DFT results

Calculations on the (110) facet of AsBa2BiO6 (Cmc21, no. 36) with r2SCAN yield a surface energy σ of 0.59 J/m2.
Calculations on LaO12Re3 (P63/m, no. 176) with r2SCAN+rVV10 yield a formation energy per atom of -2.15 eV/atom.
Calculations on Au2In (I4/mmm, no. 139) with r2SCAN yield a calculated Eg of 0.00 eV.
With optB86b-vdW, we obtain for FNTh (Pnma, no. 62) a formation energy per atom of -2.96 eV/atom.
Calculations on the (101) facet of Al2SiZr (Pmma, no. 51) with r2SCAN yield a surface energy σ of 1.25 J/m2.
Calculations on Na2S·5H2O (Cmcm, no. 63) with HSE06 yield a calculated min. direct gap of 4.64 eV.
With r2SCAN+rVV10, we obtain for the (10-13) facet of N6W5 (P63/mcm, no. 193) a surface energy σ of 3.17 J/m2.
With r2SCAN, we obtain for B4Rh2V3 (Immm, no. 71) a cell volume per atom of 9.8 Å³ per atom.
Calculations on Cs4Ca4La10Te15 (P-3m1) with r2SCAN+rVV10 (remark: the magnetic order is undecided) yield a net magnetic moment μ of 0.03 μB/atom.
Calculations on NiPTb (P63/mmc, no. 194) with r2SCAN yield a bulk modulus B of 135 GPa.
Calculations on Zr3GaC2Sb (R3m) with PBEsol yield a formation energy per atom of -0.74 eV/atom.
With r2SCAN, we obtain for Mn2FeRh4Sb (Pmmn) a formation energy per atom of -0.43 eV/atom.
Calculations on scheelite-type GeO4Th with HSE06 yield a high-frequency dielectric constant ε∞ of 3.91, a frequency of the softest optical mode at the Brillouin-zone center of 114 1/cm and a maximum phonon frequency ω_max at Γ (with NAC) of 813 1/cm.
Calculations on the (001) facet of Hf26N35 (C2/m, no. 12) with r2SCAN yield a surface energy σ of 1.31 J/m2.
With r2SCAN, we obtain for Hf5Ge3Si (P63/mcm) a formation energy per atom of -0.75 eV/atom.
With r2SCAN+D4, we obtain for MoSe14V6 (R3, no. 146) a net magnetic moment μ of 0.00 μB/atom.
With r2SCAN, we obtain for PdSnZr (F-43m, no. 216) a net magnetic moment μ of 0.00 μB/atom.
Calculations on GaKP2 (P212121, no. 19) with HSE06 yield a calculated Eg of 2.32 eV.
Calculations on NaBa2La4Zn14Al6 (I4/mmm) with r2SCAN+rVV10 yield a cell volume per atom of 22.1 Å³ per atom.
With a Pourbaix diagram (r2SCAN+U, with tabulated energies of ions and oxides), we obtain for Cr5O12 (Pbcn, no. 60) (pH: 7) a thermodynamic driving force for aqueous decomposition at pH 7 and a potential of 1.23 V of 0.18 eV/atom, a mole fraction of constituent elements other than O and H leached or evolved as gas at 1.23 V, pH 7 of 100 % and a Pilling–Bedworth ratio for the O-containing solids formed at pH 7 and 1.23 V of 0.0.
With PBEsol, we obtain for Hf3N4Nb (I4/mmm, no. 139) a net magnetic moment μ of 0.00 μB/atom.
Calculations on AlC3FNSi3 (P-3m1, no. 164) with HSE06 yield a calculated Eg of 1.75 eV.
With r2SCAN, we obtain for H_i in Co3Nb4NiSn4 (P-43m, no. 215) a net cell magnetic moment change ΔM for one added H atom of 0.00 μB.
With r2SCAN, we obtain for PbSi15Ti48 (P-6m2, no. 187) a net magnetic moment μ of 0.00 μB/atom.